When the (010) Co1 Ge1 Zr1 surface (Pnma) (slab thickness = 5.8 Å) is calculated with WC, the calculated band gap is 0.0 eV.

When the (11-20) C3 Mo4 surface (R3m) (slab thickness = 4.5 Å) is calculated with HSE06 hybrid DFT, the calculated band gap is 0.0 eV.

We ran HISS on the (10-10) surface of Sc2S3 (R-3c) (3.7 Å film) and found that its calculated band gap is 4.0 eV. In experiments on bulk Sc2S3 (Fddd), the band gap is 2.78 eV.

We ran HSE06 hybrid DFT on the (100) surface of BeCu2Br4 (I-42m) (5.6 Å film) and found that its calculated band gap is 4.1 eV.

When a (001) film of InSe (about 9 Å thick, with Ga for the outermost In) is calculated with HSE06 hybrid DFT, the calculated band gap is 0.0 eV.

We ran HSE06 hybrid DFT on Hf1 Ir1 Ni1 Zr1 (F-43m) and found that its calculated band gap is 0.0 eV.

We ran HSEsol on the (001) surface of Sr2Pd2In3 (C2/m) (20.9 Å film) and found that its calculated band gap is 0.0 eV.

We ran PBEsol+DMFT on Mn2ZrWO8 (Cmmm) (remark: not the ground state) and found that its calculated band gap is 1.4 eV.

We ran HSE06 hybrid DFT on Cl1 Fe1 O4 W1 (P4/nmm) (remark: not the ground state; doubtful: the k-points may have missed a band edge, or a crossing of bands) and found that its calculated band gap is 3.2 eV.

We ran HSE06 hybrid DFT on the (11-20) As2 In5 N3 surface (R-3m) (slab thickness = 3.5 Å) and found that its calculated band gap is 1.1 eV.

When the (101) As1 Nd1 O1 Zn1 surface (P4/nmm) (slab thickness = 3.6 Å) is calculated with HISS, the calculated band gap is 2.4 eV. When bulk As1 Nd1 O1 Zn1 (P4/nmm) is measured, the band gap is 1.9 eV (optical).

We ran DFT-LDA on Hf1 Pb1 Pt2 (P4/mmm) and found that its calculated band gap is 0.0 eV.

When ordered HfSTe$_{0.5}$Se$_{0.5}$ (Imm2) is calculated with HSE06 hybrid DFT (remark: doubtful), the calculated band gap is 0.2 eV.

We ran HSEsol on a (010) slab of Ag2 F4 Pd1 (≈9-Å-thick layer, indices in the ordered crystal's lattice basis) and found that its calculated band gap is 3.0 eV.

We ran HSE06 hybrid DFT on the (11-20) N1 Zn1 Zr2 surface (R-3m) (slab thickness = 8.1 Å) and found that its calculated band gap is 0.0 eV.

When the (001) surface of Sc3BiTe2 (Immm) (6.2 Å film) is calculated with HSE12s, the calculated band gap is 0.0 eV.

We ran r2SCAN meta-GGA on palladium (Cmcm) and found that its calculated band gap is 0.0 eV. When Pd (Fm-3m) is measured, the band gap is 0 eV (a metal, no gap).

We ran HSE06 hybrid DFT on the (10-10) Ag2 Pt3 surface (P-3m1) (slab thickness = 9.5 Å) and found that its calculated band gap is 0.0 eV.

When the (001) Ag1 Hf1 Ta1 surface (P4/nmm) (slab thickness = 9.6 Å) is calculated with r2SCAN+D3(BJ), the calculated band gap is 0.0 eV.

We ran r2SCAN meta-GGA on Co1 Ge2 Ni2 Pt1 (P4mm) and found that its calculated band gap is 0.0 eV.

When the (110) Pb5 S6 Sn1 surface (P2/m) (slab thickness = 10.8 Å) is calculated with HSE06 hybrid DFT, the calculated band gap is 1.2 eV.

We ran HSE06+D3(BJ) on lutetium oxide chloride (C2/m) and found that its calculated band gap is 6.1 eV.

We ran BEEF-vdW on the (100) surface of FeIr2Rh (I-4m2) (7.5 Å film) and found that its calculated band gap is 0.0 eV.

When Ge2Sb2Se5 (P-3m1) is calculated with r2SCAN meta-GGA, the calculated band gap is 0.3 eV.

We ran HSE06+D3(BJ) on an isolated sheet of Bi1 Ga1 Sn1 Te1 (R3m) (layer count 2) and found that its calculated band gap is 0.3 eV.

When the (100) Hf2 Pd1 Si2 surface (C2/m) (slab thickness = 17.9 Å) is calculated with AM05, the calculated band gap is 0.0 eV.

When the (110) Ba2 O6 Se1 Sr1 surface (Fm-3m) (slab thickness = 11.8 Å) is calculated with HSE06 hybrid DFT, the calculated band gap is 3.2 eV.

When the (11-20) Hf1 Zr2 surface (P6/mmm) (slab thickness = 9.9 Å) is calculated with HSE06 hybrid DFT, the calculated band gap is 0.0 eV. When bulk Hf1 Zr2 (phase not stated) is measured, the band gap is 0 eV (a metal, no gap).

When the (100) Nb1 Pd7 surface (I4/mmm) (slab thickness = 5.9 Å) is calculated with r2SCAN+SOC, the calculated band gap is 0.0 eV.

We ran TASK on the (001) Cs1 Mo1 O3 surface (P2$_{1}$/m) (slab thickness = 14.2 Å) and found that its calculated band gap is 1.9 eV.

When ordered Ba$_{2}$PdTe$_{0.75}$S$_{0.25}$ (C2/m) is calculated with DFT (PBEsol), the calculated band gap is 0.5 eV.

When the (110) Ag1 Cu1 Y1 surface (I4mm) (slab thickness = 10.0 Å) is calculated with HSE06 hybrid DFT, the calculated band gap is 0.0 eV.